Formula & Space group & Functional & Volume [Å³ per atom] & expt. \\
\hline
monoclinic MnCO3·H2O & P21/c & r2SCAN+U+rVV10 & 9 & - \\
KBa$_2$CrTe$_5$ & Amm2 & r2SCAN+rVV10 & 33 & - \\
vanadium tribromide & R$\bar{3}$c & r2SCAN+U & 26 & - \\
NaCr$_5$Se$_8$ & C2/m & r2SCAN & 21 & - \\
MgCoNi & Imma & r2SCAN & 13 & - \\
AgSeS$_2$ & P2/c & PBE & 27 & - \\
RbInCrF$_4$ & Cm & r2SCAN & 19 & - \\
Cs2CrCl4 & Cmce & PBE+U & 34 & - \\
CsFeHfTe4 & Cm & r2SCAN & 38 & - \\
Tl$_2$Cu$_3$O$_4$ & I4/mmm & rev-vdW-DF2 & 17 & - \\
orthorhombic lutetium chromite & - & r2SCAN & 11 & - \\
K$_5$AuSb$_2$ & Pmmn & r2SCAN+rVV10 & 36 & - \\
C$_4$H$_4$N$_2$Br$_2$ & P$\bar{1}$ & r2SCAN+D4 & 13 & volume 13.69 Å³/atom (174 K, diffraction) \\
La$_2$NiO$_3$F$_2$ & Cccm & PBE & 14 & - \\
LiHoS2 & R-3m & PBE & 20 & - \\
Fe$_5$O$_6$F$_2$ & Imm2 & r2SCAN & 11 & - \\
cadmium hafnate & R3c & HSE06 & 13 & - \\
Ag2HgBr4 & I-4 & r2SCAN+rVV10 & 30 & - \\
MgHfF$_6$ & Fm$\bar{3}$m & r2SCAN & 16 & - \\
MnTiI2Cl2 & P-3m1 & HSE06 & 32 & - \\
YPt2Ge2 & P4/nmm & r2SCAN & 18 & - \\
Cs$_2$Cu$_3$SnF$_{12}$ & R$\bar{3}$m & r2SCAN & 17 & - \\
HfAuAl & F$\bar{4}$3m & PBE & 21 & - \\
LiNiPtO$_4$ & Imma & r2SCAN+U & 11 & - \\